Computed values

Within PBE+U, Cu4V3SbO8 (space group C2/m) is found to have a volume of 13.0 A^3/atom.
vacancy-ordered double perovskite Rb2SnCl6 (+3% uniaxial strain along [110], other dimensions held) was studied in PBEsol, where its calculated minimum direct band gap equals 2.474 eV. In the lab, unstrained Rb2SnCl6 (Fm-3m) shows an optical gap of 4.42 eV (powder, diffuse reflectance).